DFT results

Ti2Sn (P63/mmc, No. 194), -2.4% isotropic strain within the (10-10) plane
functional: DFT (r2SCAN)
volume: 18 Å³ per atom
measured: unstrained Ti2Sn (P63/mmc): volume = 17.81 Å³/atom (diffraction)